DFT results

compound	symmetry	system	method	remark	result	observed
Ta4CBr	P4mm	-	LDA	-	density of states N(E) averaged over approximately E_F ± 0.2 eV 0.771 states/eV per atom	-
Mn2Te3Zn	P-3m1	-	PBEsol	doubtful: it includes the strain energy of another functional's geometry	ΔE_f -0.02 eV per atom	-
KN2NaPb	P-4m2	uniaxial strain ε = +1.5% along [110]	PBE	-	cell length a 4.130 Å; c lattice constant 6.418 Å; density 4.511 g/cc; mean nearest-neighbour (NN) spacing 2.473 Å; shortest Pb nearest-neighbour distance 2.362 Å; longest Pb bond length in the first coordination shell 2.362 Å	-
NbO6Sc2Sr	R32	under an applied pressure of 6 GPa	PBEsol	-	volume change -4.399 %	-
Ge2IrNi	Pmn21	-	PBE	-	cell volume per atom 15.0 Å3/atom	-
GaGeHSr	P3m1	-	PBEsol	doubtful	mean nearest-neighbour (NN) spacing 2.135 Å	-
CGe5Si6	Cm	[001]–[010] shear strain: +1.8%	r2SCAN	-	strain energy 1.498 meV/atom; shear stress σ_s 1.407 GPa	-
Hf2LaNaO6	P4/mmm	-	PBE	-	density 7.291 g/cc; mean nearest-neighbour (NN) spacing 2.219 Å; cell length a 4.101 Å; c lattice constant 8.325 Å; average nearest-neighbor distance at the 6-coordinate Hf site 2.074 Å	-
PbTe	Fm-3m	at 4 GPa	MACE-MPA-0 (machine-learned potential)	-	cell volume per atom 32.4 Å3/atom	PbTe (Fm-3m) at ambient pressure: volume = 33.73 Å³/atom (diffraction)
GaAlAs2	Cm	-1.6% uniaxial strain along [100]	PBEsol	-	electron effective mass m* 0.07 m_0	-
AlCu2GaO4	P-3m1	-	LDA	-	electron effective mass m* 0.55 m_0	-
CuS2Zn	P3m1	ε_biax = +3% in the (0001) plane, all other strains zero	PET-MAD-S 1.6 (machine-learned potential)	-	strain energy 16.75 meV/atom; average in-plane stress (tensile positive) 4.536 GPa	-
MoNbS6V2	R3	+1% (0001) biaxial strain	PBEsol	-	cell length a 5.710 Å; c lattice constant 17.21 Å; density 4.952 g/cc; mean nearest-neighbour (NN) spacing 2.361 Å; shortest Nb nearest-neighbour distance 2.413 Å; longest Nb bond length in the first coordination shell 2.473 Å	-
Ba2HfRuO6	P4/mmm	-	HSE03	not the ground state	calculated E_gap 0.00 eV	-
LuPd3	Pm-3m	-	PBEsol	-	density of states N(E) averaged over approximately E_F ± 0.2 eV 0.596 states/eV per atom; average v_F 3.986 10⁵ m/s; G_H 66.97 GPa; aggregate Young's modulus Y (VRH) 175.9 GPa; elastic stiffness c11 215.6 GPa; elastic stiffness c12 128.1 GPa	-
Cl2I2MnPb	-	free-standing 2D crystal	PBEsol	-	harmonic mean of the directional hole effective masses 1.910 m_0; largest local magnetic moment (spin contribution) 4.406 μ_B	-